TaPt4Zn3 (space group No. 123), neutral Pt on the Zn site (Pt_{Zn}) (site 2 of 2), 32 atoms per supercell, pure elements as reference by MACE-MPA-0 (machine-learned potential) -> defect formation energy 0.94 eV
CrSCl (space group Pmmn), sheet, 1 layer by HSE06 -> EA 5.56 eV
NbAu2 (space group P6/mmm) by r²SCAN -> unit-cell parameter a 4.662 Å, unit-cell parameter c 2.743 Å; vs lab value: a = 4.61, c = 2.72 Å (diffraction)
Ba5SrS6 (space group No. 12) by r²SCAN -> hole conductivity effective mass (directional harmonic mean) 0.619 m_e
CoPt4Ni4 (space group No. 139), Ag on the Ni site (Ag_{Ni}), 1 of 12 replaced by r²SCAN -> substitutional energy 0.77 eV
Mo5Al3 (space group I4/mcm), (001) surface, 6.6 Å film by PET-MAD-S 1.6 (machine-learned potential) -> γ_surf 2.53 J/m^2
SrMg2Ir2 (space group No. 139) by PBEsol -> mean atomic volume 20.9 Å^3/atom
Hf2TiGe2 (space group P4/mbm), (101) surface, 9.8 Å film by r²SCAN -> γ_surf 2.24 J/m^2
(1 0 0)-oriented Ta6CrRu surface (space group No. 139), 8.9 Å slab by MACE-MPA-0 (machine-learned potential) -> γ_surf 2.41 J/m^2
ZnB2C8N8 (zinc tetracyanoborate), neutral C vacancy (V_{C}) (site 1 of 2) in a sheet, simulation box of 19 atoms by HSE06 -> theoretical widest band gap in the vicinity of the Fermi level 5.297 eV, theoretical gap between the highest occupied and lowest unoccupied levels 5.297 eV, total magnetization of the cell 2 μB
Sr2Cu2CoO2S2 (space group I4/mmm), (100) surface, 5.7 Å film by HSE06 (remark: doubtful: it includes the strain energy of another functional's geometry) -> γ_surf 0.70 J/m^2
Ba5Bi2P (space group No. 2), C on the P site (C_{P}), 1 of 4 replaced by HSEsol -> density of electronic states g(E) within roughly 0.4 eV on either side of the Fermi level 0.442 states/eV per atom
Hf2ZrTi2S10 (space group No. 156), Br on the S site (Br_{S}) (site 8 of 10), 1 of 30 replaced by mTASK -> theoretical gap between the highest occupied and lowest unoccupied levels 0.000 eV
Ba2Pd3Ga4Sn (space group No. 21), neutral H interstitial defect (H_{i}), 30 atoms per supercell, pure elements as reference by r²SCAN -> defect formation energy -0.08 eV
CdP2 (space group Pna21) by CAM-B3LYP -> theoretical widest band gap in the vicinity of the Fermi level 4.920 eV, theoretical gap between the highest occupied and lowest unoccupied levels 4.920 eV; vs lab value: CdP2 (P43212): band gap 2.06 eV (single crystal, 300 K)
Sc4Ni8Pt8ZnAu3 (space group No. 42) by PBEsol -> theoretical E_g 0.00 eV
ullmannite-type IrSbSe (space group No. 198), Fe on the Ir site (Fe_{Ir}), 1 of 8 replaced by r²SCAN -> unit-cell parameter a 6.219 Å, mean dopant–neighbour distance over the 6 closest atoms 2.552 Å, volume change per atom -0.544 %
(10-10)-oriented La3CrAl3Ge2 surface (space group No. 189), 12.4 Å slab by r²SCAN+rVV10 -> vacuum work function 2.69 eV
Pd3Au3Ag3InSn5 (space group No. 146) by r²SCAN+SOC (remark: doubtful: it includes the strain energy of another functional's geometry) -> E_f -0.13 eV/atom
Ba6O5F (space group No. 12), P on the O site (P_{O}) (site 2 of 3), 1 of 15 replaced by PBEsol -> substitutional energy 3.89 eV
BaNb4O6 (space group P4/mmm) by r²SCAN -> mean atomic volume 13.1 Å^3/atom
α-nickel molybdate (space group No. 12), As on the Ni site (As_{Ni}) (site 2 of 2), 1 of 4 replaced by r²SCAN -> theoretical widest band gap in the vicinity of the Fermi level 1.452 eV, theoretical gap between the highest occupied and lowest unoccupied levels 0.000 eV; vs lab value: undoped NiMoO4 (C2/m): band gap 2.0 eV
ordered Ga0.75Al0.25As (space group No. 42) by r²SCAN+rVV10 (remark: doubtful: the result may have an error that comes from the set-up or the analysis) -> electron band mass 0.11 m_e
NbCr2Se6 (space group No. 12) by HSE06 -> net magnetic moment μ 0.61 μB per atom
Sc2MoGa5 (space group I4mm), (100) surface, 6.1 Å film by HSE06 -> vacuum work function 4.33 eV
(10-10)-oriented Tl2MnGeCl6 surface (space group No. 148), 8.3 Å slab by HISS (remark: not the ground state; doubtful: the cells may differ in a second way, such as a distortion that only some of them made, so their differences needn't come from the stated change) -> theoretical E_g 4.79 eV
FeP4, (110) film, about 9 Å thick, with Sb for the outermost P by mBEEF -> ionization energy 4.92 eV
Ta3Mo5 (space group No. 139) by EAM (force field) -> mean atomic volume 16.4 Å^3/atom
Ti3MoNi2 (space group P4/mmm), neutral Ti vacancy (next to 8 Ni and 6 Ti), 24-atom cell by MS0 -> density of electronic states g(E) within roughly 0.4 eV on either side of the Fermi level 0.883 states/eV per atom
(0 1 0)-oriented CdZnSeTe surface (space group No. 9), 17.2 Å slab by HSE06 -> theoretical minimum direct energy gap 2.088 eV
(0 1 0)-oriented ordered Sc0.75Ga0.25N surface (space group No. 12), 4.7 Å slab by PBEsol -> γ_surf 2.85 J/m^2
orthorhombic BeSiN2 (space group Pna21), (010) surface, 8.6 Å film by PBEsol -> γ_surf 2.59 J/m^2